First-principles data

NbV2Sn in Ama2 / r2SCAN / volume: 16.3 Å³ per atom
tetragonal Hf$_4$Fe$_3$Pt in No. 123 / HSE12s / volume: 16.2 Å³ per atom
cubic MnFe$_7$ in No. 225 / HSE06 / volume: 13.2 Å³ per atom
orthorhombic ZnAs$_2$ in No. 33 / HSE06 / volume: 23.6 Å³ per atom; vs expt.: ZnAs2 (P21/c): volume 23.29 Å³/atom (diffraction)
monoclinic K$_3$Ba$_6$Bi$_2$SbO$_3$ in No. 12 / HSE06 / volume: 31.2 Å³ per atom
trigonal HfV$_2$SiC$_4$ in No. 156 / PET-OMAD-S (machine-learned potential) / volume: 11.9 Å³ per atom
TaWS2Se2 in Pm / rev-vdW-DF2 / volume: 20.0 Å³ per atom
Ba3As2Sb in P-62m, -3.6% biaxial strain in the (10-10) plane / PBEsol / volume: 36.0 Å³ per atom
orthorhombic Br in No. 57 / r2SCAN+D3(BJ) / volume: 31.4 Å³ per atom; vs expt.: Br (Cmce): volume 33.99 Å³/atom (250 K, diffraction)
rhombohedral Ga$_4$Al$_3$PAs$_6$ in No. 160 / HSE06 / volume: 22.5 Å³ per atom
CsCl-type CoSi, (001)-plane biaxial strain: -3% / WC / volume: 10.6 Å³ per atom
Rb2SrSn2S4 in C2/m, -1% biaxial strain in the (001) plane / PET-OMAD-S (machine-learned potential) / volume: 29.0 Å³ per atom
trigonal Ga$_5$Al$_3$Se$_7$S in No. 156, under 0.5 GPa pressure / rev-vdW-DF2 / volume: 24.1 Å³ per atom
orthorhombic TiRu$_3$ in No. 44 / PBEsol / volume: 13.7 Å³ per atom
orthorhombic Ti$_5$C$_2$N$_3$ in No. 71 / r2SCAN / volume: 9.7 Å³ per atom
tetragonal MoCo$_5$Si$_4$ in No. 123 / MS-B86bl (remark: doubtful) / volume: 11.0 Å³ per atom
Zr2PdAg3Al2 in P3m1 / HSEsol / volume: 17.7 Å³ per atom
monoclinic Y$_4$Hf$_3$Zr$_3$O$_{18}$ in No. 8, under 2.5 GPa pressure / BEEF-vdW / volume: 14.2 Å³ per atom
alpha-TiAu, (001)-plane biaxial strain: -2% / PBEsol / volume: 16.2 Å³ per atom; vs expt.: unstrained TiAu (Pm-3m): volume 17.23 Å³/atom (diffraction)
rhombohedral Ga$_3$AlBP$_5$ in No. 160 / GFN1-xTB (tight binding) / volume: 20.2 Å³ per atom
Cd2Sn2PSb3 in C2, +2.4% biaxial strain in the (001) plane / MACE-MPA-0+D3(BJ) (machine-learned potential) / volume: 32.1 Å³ per atom
tetragonal Ba$_2$Ag$_2$Pd$_2$Sb$_3$ in No. 119 / OFR2 / volume: 26.5 Å³ per atom
cubic HfFe$_4$Pt in No. 216, FM configuration / r2SCAN (remark: doubtful) / volume: 13.5 Å³ per atom
orthorhombic K$_8$AgAuBr$_6$ in No. 71 / r2SCAN / volume: 36.8 Å³ per atom
tetragonal YPd$_6$Sb in No. 123, uniaxial strain ∥ [001]: -2.4% / r2SCAN / volume: 16.6 Å³ per atom
GaAlS3 in Cmc21, -0.75% biaxial strain in the (010) plane / HSE06+D3 / volume: 19.5 Å³ per atom
C4Cl6 in C2/m, at 3 GPa / r2SCAN+D3(BJ) / volume: 18.8 Å³ per atom
Hf2NiSi2 in C2/m / PBEsol / volume: 15.3 Å³ per atom
rhombohedral Ag$_3$Cu$_2$NiSn$_2$ in No. 160, under 8 GPa pressure / r2SCAN / volume: 15.3 Å³ per atom
trigonal Pt$_2$ZnGe$_2$ in No. 164, under 8 GPa pressure / r2SCAN / volume: 16.0 Å³ per atom
tetragonal In$_2$ZnSnSe$_4$ in No. 121 / LDA / volume: 24.2 Å³ per atom
beta-Sn, uniaxial strain ∥ [001]: +1.2% / SG4 / volume: 26.7 Å³ per atom; vs expt.: unstrained Sn (I41/amd): volume 27.06 Å³/atom (298 K, diffraction)